ordered Hf0.5Zr0.5O2 (100) [Pmmn] (7.2 Å thin film) was studied in HSE06@PBE, where its valence band maximum below the vacuum level equals 7.1 eV.

Within PBE+D3(BJ), a two-dimensional crystal of TaAsCl [R3m] (2-layer-thick film) (remark: doubtful) is found to have a vacuum work function of 4.9 eV.

Within PBE, the (100) surface of TiTaCo2Si2 [Pmn21] (3.6 Å film) is found to have a vacuum work function of 4.5 eV.

Within PBEsol, SnGe2SeTe2 (010) [Cm] (4.2 Å thin film) is found to have a valence band maximum below the vacuum level of 4.5 eV.

ordered Si0.25Ge0.75 [Cc] was studied in PBE, where its average distance from Si to its 4 nearest neighbors equals 2.447 Å and its average distance from Ge to its 4 nearest neighbors equals 2.496 Å.

Cs2Na2PBr [P4mm] was studied in AM05 (remark: doubtful: it includes the strain energy of another functional's geometry), where its enthalpy of formation equals -0.9 eV per atom.

A (0001) film of Ce2O3 (about 12 Å thick) was studied in r2SCAN, where its density of states within about 0.2 eV of the Fermi energy equals 1.426 states/eV per atom, its degree of spin polarisation around EF equals 100 % and its largest atomic spin magnetic moment equals 0.948 μB.

The (110) surface of chalcopyrite AgGaS2 [I-42d] (4.1 Å film) was studied in PBE, where its valence band maximum below the vacuum level equals 6.3 eV.

ordered GaAs0.75P0.25 [P-43m] was studied in GW (G0W0 from PBE), where its computed band gap equals 1.2 eV. Experiment gives GaAs0.75P0.25 (alloy, F-43m) a band gap of 1.72 eV (film, photoluminescence).

Within LDA, the neutral Pb vacancy (V_Pb) in Au2Pb [I4_1/amd] (-0.8% biaxial (001) strain, 24-atom supercell, Pb-rich conditions) (remark: doubtful: it includes the strain energy of another functional's geometry) is found to have an E_f of 1.1 eV.

TaWMo2N4 [P3m1] was studied in PBE, where its density of states within about 0.4 eV of the Fermi energy equals 0.675 states/eV per atom.

Within r2SCAN, Pr2SnGe2 [P4/mbm] is found to have a magnetic moment per atom of 1.0 μ_B/atom.